- bismuth scandium aluminum oxide (Bi₂ScAlO₆) (P-6m2, hexagonal): DFT-LDA formation energy from the elements -2.47 eV per atom
- CuNi₃ intermetallic (Pm-3m, cubic), P = 4 GPa: DFT (PBEsol) Fermi velocity averaged over the Fermi surface 2.704 10⁵ m/s, highest spin moment of any atom 0.481 μB
- GeBiSbTe₄, nanosheet, ΔL/L0 = +2% along the in-plane direction orthogonal to a shortest lattice vector, other dimensions clamped: hybrid DFT (HSE06) theoretical minimum direct band gap 0.699 eV
- niobium oxide (NbO₂), nanosheet, biaxial in-plane strain ε = +1%: MS2 work function Φ 7.01 eV
- magnesium cadmium zinc oxide (MgCd₂ZnO₄) (Pm, monoclinic): DFT (PBE) electron band mass 0.14 m_0
- Hg₂Zn₂S₃Se (Pm, monoclinic), using the Cd₂Zn₂S₃Se cell parameters: hybrid DFT (HSE06) theoretical band gap 1.06 eV
- wurtzite AlN (P63mc): RPBE atomic volume 10.8 Å3/atom; vs experimental value: volume = 10.43 Å³/atom (diffraction)
- MoSSe (P6₃mc, hexagonal): SCAN (remark: doubtful: it includes the strain energy of another functional's geometry) energy relative to the ordered P3m1 structure -4.019 meV/atom
- niobium selenide (NbSe₂), nanosheet: DFT (PBEsol) work function Φ 5.60 eV
- GaB₁₂C₂ (R-3m, rhombohedral), -2.4% [0001] uniaxial strain: DFT (PBEsol) a 5.640 Å, lattice parameter c 12.47 Å, density ρ 3.240 g cm⁻³, ⟨dNN⟩ 1.673 Å, d_min(B–first shell) 1.591 Å, longest B–X distance (X = first-shell neighbor) 1.870 Å
- SrHfC4 (C2/m): DFT (PBEsol) formation energy from the elements 0.03 eV per atom
- gallium aluminum antimonide (Ga₅AlSb₆) (Cm, monoclinic): PET-OMat-S (machine-learned potential) (remark: without LO-TO splitting) ω_max(Γ) 304 cm^-1
- ZnCdV2O7 (C2), C2 order with 33% unlike pairs: DFT (PBEsol) total energy with respect to the C2 configuration with 100% unlike-atom pairs 11.58 meV/atom
- cadmium indium aluminum oxide (CdInAlO₄) (R3m, rhombohedral), -1% [11-20] uniaxial strain: PBEsol+D3 theoretical minimum direct band gap 1.030 eV
- indium gallium aluminum phosphide (InGa₂Al₃P₆) (Cm, monoclinic): SevenNet-l3i5 (machine-learned potential) formation energy from the elements -0.50 eV per atom
- In3BP4 (P-43m): PET-OMat-S (machine-learned potential) (remark: without LO-TO splitting) ω_max(Γ) 536 cm^-1